Computed values

According to DFT (PBE), V(La)[0] in LaYCu₂Sb₄ in P4mm, tetragonal (32-atom cell, from the pure elements) (remark: doubtful: it includes the strain energy of another functional's geometry) has a formation enthalpy of 3.62 eV.

According to DFT (PBE), a neutral Pt vacancy (10-fold site) in NiPt3Si4 in I4mm (32-atom cell, from the pure elements) has a formation enthalpy of 2.47 eV.

According to SCAN, Au(Hg) in B2 LiHg (1 in 16) (remark: doubtful: it includes the strain energy of another functional's geometry) has an energy of substitution of -0.36 eV.

According to PET-OMat-S (machine-learned potential), Cu(Li) in LiAg₂ in P3̄m1, trigonal (1 in 9) has an energy of substitution of 0.43 eV.

At the DFT (PBE) level, V(Ti)[0] (next to 3 C and 3 N) in Ti₄C₃N in R3̄m, rhombohedral (32-atom cell, from the pure elements) shows a formation enthalpy of 6.69 eV.

According to DFT-LDA, the (001) surface of θ-Al2O3 in C2/m (5.5 Å film) has an EA of 3.96 eV. Measurements on Al2O3 (phase not stated) find an electron affinity of 1.35 eV.

At the PBE0@PBE level, lonsdaleite Si shows a calculated band-gap energy of 1.62 eV. Measurements on Si (P63/mmc) find a band gap of 1.2 eV (4-layer polytype, optical transmission).

At the r2SCAN meta-GGA level, the (100) surface of PtNiGe2 in Pmn21 (7.2 Å film) shows an average nearest-neighbor distance ⟨d_NN⟩ of 2.383 Å, a geometric slab thickness excluding atomic radii of 5.667 Å and a minimum nearest-neighbour distance of 2.303 Å.

At the r2SCAN meta-GGA level, Cl(S) in TaMoS₂Se₂ in P6̄m2, hexagonal (1 in 8) shows an electronic DOS in a window of about ±0.4 eV centered on the Fermi energy of 0.260 states/eV per atom.

According to DFT (PBE), Se(Sb) (site 2 of 5) in AlB₄Sb₅ in Cm, monoclinic (1 in 15) has an electronic DOS in a window of about ±0.4 eV centered on the Fermi energy of 0.183 states/eV per atom.

According to LAK, C15 ZrMo2 in Fd-3m has an electronic DOS in a window of about ±0.4 eV centered on the Fermi energy of 0.551 states/eV per atom.

According to DFT (PBE), ScAuGe in P6₃mc, hexagonal has a volume of 19.0 Å3/atom. In experiments on it, the volume is 18.34 Å³/atom (diffraction).

According to HSEsol, a sheet of Ge₂SeS has a calculated band-gap energy of 1.55 eV.

At the DFT-LDA level, Sr₃CdIrO₆ in R3̄c, rhombohedral shows a largest local magnetic moment (spin contribution) of 0.300 μ_B.

According to DFT (PBEsol), shandite-type Ni₃Sn₂S₂ in R3̄m, rhombohedral has a unit cell dimension a of 5.421 Å and a cell parameter along the c axis of 13.04 Å. Measurements on it find a = 5.465, c = 13.196 Å (powder X-ray diffraction).

According to MACE-MPA-0 (machine-learned potential), NiAl in R3̄m, rhombohedral has a volume of 12.0 Å3/atom. In the lab, NiAl (Pm-3m) shows a volume of 11.96 Å³/atom (diffraction).